Calculated properties

r2SCAN+U+rVV10 predicts that roubaultite (Cu2U3O8(CO3)2(OH)2·4H2O) has an energy of formation of -1.8 eV/atom.

r2SCAN gives Ti3VIn2N2 (P3m1) a log moment slope with log volume of 3.02 and a hydrostatic bulk modulus of 150 GPa.

r2SCAN predicts that La2AuZn16 (R3m) has a colour CIELAB (L*) of 85, a colour CIELAB (a*) of -1, a colour CIELAB (b*) of -1 and a colour CIELAB (C*) of 1.

r2SCAN predicts that PdGeTeO6 (P-31c) has a gap slope with pressure of 0.3 meV/GPa, a calculated gap slope with log volume of -0.04 eV, a calculated least direct gap slope with log volume of -0.11 eV, a log moment slope with log volume of 0.01 and a hydrostatic bulk modulus of 140 GPa.

r2SCAN+rVV10 predicts that Y4Bi2Sb (I-42d) has a field gradient Vzz (Y) of 0.57 ×10²¹ V/m², a field gradient's asymmetry (Y) of 0.87, a field gradient Vzz (Bi) of 16.4 ×10²¹ V/m², a field gradient's asymmetry (Bi) of 0.23, a quadrupole coupling size (Bi) of 168 MHz and a highest NQR line (Bi) of 27.8 MHz.

r2SCAN predicts that Ca2Cu4ZnSi3 (P-4m2) has a permittivity at 633 nm (ε1) of -8.0 and a permittivity at 633 nm (ε2) of 11.

r2SCAN gives Y4PdGe3 (Pmm2) a resistivity times mean free path along worst axis of 51.9 ×10⁻¹⁶ Ω m².

r2SCAN gives dehydrated natrolite (Na2Al2Si3O10) (C2) a volume of 12 Å³/atom. As measured, Na2Al2Si3O10 (C2) has a volume of 12.96 Å³/atom (diffraction).

r2SCAN gives YZn2Al3 (C2/m) a nearest neighbours (Zn–Zn) of 2.48 Å, a nearest neighbours (Zn–Al) of 2.56 Å, a nearest neighbours (Al–Al) of 2.70 Å and a nearest neighbours (Y–Al) of 3.02 Å.

r2SCAN gives GdMgCuAs2 (P3m1) a net moment of 0.0 μB/atom.

r2SCAN gives Y2NiRh4As3 (P-4m2) a states at the Fermi level of 0.50 per eV per atom.

r2SCAN+U shifted to the HSE06 gap gives Bi2MnScO6 (C2/c) a refractive index at 589 nm (along b) of 2.29, a refractive index at 589 nm (at 10° from a) of 2.37 and a refractive index at 589 nm (at 28° from c) of 2.42.

r2SCAN gives CuZnTi(PO4)3 (R3c) a calculated band gap of 1.1 eV.

r2SCAN predicts that CsK2MgF5 (Immm) has a mean Bader charge (Cs) of 0.90 e, a mean Bader charge (K) of 0.88 e, a mean Bader charge (Mg) of 1.79 e and a mean Bader charge (F) of -0.89 e.

r2SCAN+rVV10 predicts that CsCuHg2Cl8 (P-1) has a calculated band gap of 0.8 eV.

r2SCAN predicts that Ba2PtAu3 (Pmm2) has an elastic constant (C11) of 61.1 GPa, an elastic constant (C12) of 33.8 GPa, an elastic constant (C13) of 35.1 GPa, an elastic constant (C22) of 101 GPa, an elastic constant (C23) of 77.7 GPa and an elastic constant (C33) of 99.8 GPa.

r2SCAN predicts that Sc2Ga (P63/mmc) has an absorption of a small sphere in water (400 to 700 nm) of 17 μm²/μm³ and an absorption of a small sphere in water (700 to 1350 nm) of 5.0 μm²/μm³.

r2SCAN+rVV10 predicts that TlTcCl4 (P-1) has an electron mass within layers of 2.3 m_e, an electron density of states mass of 2.4 m_e, an effective density of conduction states at 300 K of 9.5e+19 per cm³, a distance to the next conduction band of its spin of 0.06 eV, a hole mass of 3.2 m_e and a hole mass within layers of 3.1 m_e.

r2SCAN with spin–orbit coupling predicts that thallium(I) orthoborate (Tl3BO3) (P63/m) has a r2SCAN gap with the coupling of 1.63 eV.

r2SCAN+rVV10 gives C13H7ClF3NO2S (P-1) a field gradient Vzz (N) of -2.05 ×10²¹ V/m², a field gradient's asymmetry (N) of 0.37, a quadrupole coupling size (N) of 1.01 MHz, a highest NQR line (N) of 0.855 MHz, a field gradient Vzz (S) of -21.1 ×10²¹ V/m² and a field gradient's asymmetry (S) of 0.92.

r2SCAN gives Pd8Al17Si4 (I41/a) a field gradient Vzz (Si) of 2.25 ×10²¹ V/m² and a field gradient's asymmetry (Si) of 0.23.

r2SCAN predicts that Ti4GeC2S (P-6m2) has a reflectance (450 nm) of 42 %, a reflectance (550 nm) of 51 %, a reflectance (633 nm) of 53 % and a reflectance (650 nm) of 53 %.

r2SCAN predicts that NaVSe2 (R-3m) has an interband ε2 (3 eV) of 5.9 and an interband ε2 (5 eV) of 6.1.

r2SCAN predicts that La2PdCu2 (C2/m) has an interband ε2 (0.5 eV) of 86, an interband ε2 (0.75 eV) of 55, an interband ε2 (1 eV) of 37, an interband ε2 (1.25 eV) of 31, an interband ε2 (1.5 eV) of 24 and an interband ε2 (2 eV) of 11.